FeTe, two-dimensional structure
functional: MS2
work function: 4.34 eV

ordered Ta0.5Nb0.5P in #44, +3% biaxial strain in the (001) plane
functional: PET-OMAD-S (machine-learned potential)
remark: without LO-TO splitting
top optical phonon: 371 cm-1

NbSi3C4 in #156
functional: r2SCAN
energy of formation: -0.14 eV/atom

In3NP2 in #71
functional: PBE
density of states within about 0.2 eV of the Fermi level: 0.278 states/eV per atom

L12 MnPt3, no spin
functional: PBEsol
lattice constant a: 3.823 Å
density: 19.02 g/cm³
mean distance to the nearest neighbour: 2.703 Å
experimental value: MnPt3 (cP4, Pm-3m): a = 3.9 Å

CsTi2P2 in #139
functional: PBE
energy of formation: -0.81 eV/atom

GePb3C6 in #160
functional: rev-vdW-DF2
volume: 14.7 Å³/atom

TiPtSi in #216, -0.5% uniaxial strain along [001]
functional: PBE
density: 8.792 g/cm³
mean distance to the nearest neighbour: 2.552 Å
shortest distance from Pt to its first shell of neighbours: 2.552 Å
longest distance from Pt to its first shell of neighbours: 2.552 Å
mean transverse strain: 0.188 %

ordered Mg0.5Cd0.5Ga2O4 in #216
functional: GFN1-xTB (tight binding)
remark: without LO-TO splitting
top optical phonon: 542 cm-1

In5Sb4Bi in #44, -0.75% biaxial strain in the (001) plane
functional: PBEsol
energy relative to the unstrained cell: 0.664 meV/atom
mean in-plane stress, positive in tension: -0.412 GPa

GeC in #51
functional: PET-OMat-S (machine-learned potential)
volume: 12.5 Å³/atom

HfCrN2 in #187
functional: PET-OMat-S (machine-learned potential)
bulk modulus: 287 GPa

ordered SrI0.25Cl1.75 in #6, on the lattice of Ba4ICl7
functional: LDA
calculated band gap: 4.24 eV

LiPbTiH6 in #119
functional: PBE
lattice constant a: 5.288 Å
lattice constant c: 7.477 Å
density: 4.258 g/cm³
mean distance to the nearest neighbour: 1.933 Å

yavapaiite-type BaMoP2O8
functional: HSE06
largest spin moment on one atom: 1.708 μB
experimental value: ordered moment 1.42 μB (for Mo, with a calculated covalent form factor, at 1.5 K, by neutron diffraction, on a powder)

ordered TiGe0.5Si1.5 in #5
functional: PBEsol
density of states within about 0.2 eV of the Fermi level: 0.361 states/eV per atom

ZnTe in F-43m
functional: MACE-MPA-0 (machine-learned potential)
volume: 29.9 Å³/atom
experimental value: volume 28.22 Å³/atom (diffraction)

NaCl-type YBi
functional: LDA
bulk modulus: 63 GPa

Ti2NbVS8 in #47, +3% shear strain between [010] and [100]
functional: PBE
calculated band gap: 0.00 eV

Ru7B3 in #186, +2% biaxial strain in the (10-10) plane, other dimensions held
functional: PET-MAD-S 1.6 (machine-learned potential)
energy relative to the unstrained cell: 15.32 meV/atom
mean in-plane stress, positive in tension: 10.43 GPa

Cs2MoTlF6 in #225
functional: PBE
shear modulus (Hill average): 10.14 GPa
Young's modulus (Hill average): 27.44 GPa
elastic constant C11: 59.07 GPa
elastic constant C12: 17.25 GPa
elastic constant C44: 5.95 GPa
largest spin moment on one atom: 1.693 μB

Fe2CoPd3Ni2 in #47, +3% biaxial strain in the (100) plane
functional: LDA
volume: 12.2 Å³/atom

antifluorite Mg2Sn in Fm-3m, at 6 GPa
functional: r2SCAN
melting point: 981.1 K
experimental value: Mg2Sn (cubic, Fm-3m) at ambient pressure: melting point 778 °C

In2GaPAs2 in #8, -0.5% uniaxial strain along [001]
functional: PBEsol
longest distance from As to its first shell of neighbours: 2.646 Å
mean transverse strain: 0.134 %

PbMnCO4 in #62
functional: r2SCAN
net moment: 0.00 μB/atom

ordered Ba0.5Sr0.5TiO3 in #6, -1.2% biaxial strain in the (001) plane
functional: CHGNet 0.3.0 (machine-learned potential)
energy relative to the unstrained cell: 1.671 meV/atom
mean in-plane stress, positive in tension: -1.653 GPa

PbHfO2S in #123, at 12 GPa
functional: PET-OMat-S (machine-learned potential)
lowest optical phonon at the zone centre (negative if imaginary): -190.9 cm⁻¹

Ti2Ni2InP in #160
functional: PET-OMat-S+D3(BJ) (machine-learned potential)
bulk modulus: 143 GPa

AgGaOS in R3m
functional: BLYP
energy of formation: -0.58 eV/atom

Pb2CGe in #115
functional: PBEsol
energy of formation: 1.03 eV/atom

Mg2YVO6 in #9, on the lattice of Mg2InVO6
functional: PBEsol0
calculated band gap: 4.34 eV
experimental value: unstrained Mg2YVO6 (double perovskite): optical gap 2.9 eV

ordered SrHf0.5Zr0.5O3 in #25
functional: PBEsol
energy of formation: -3.40 eV/atom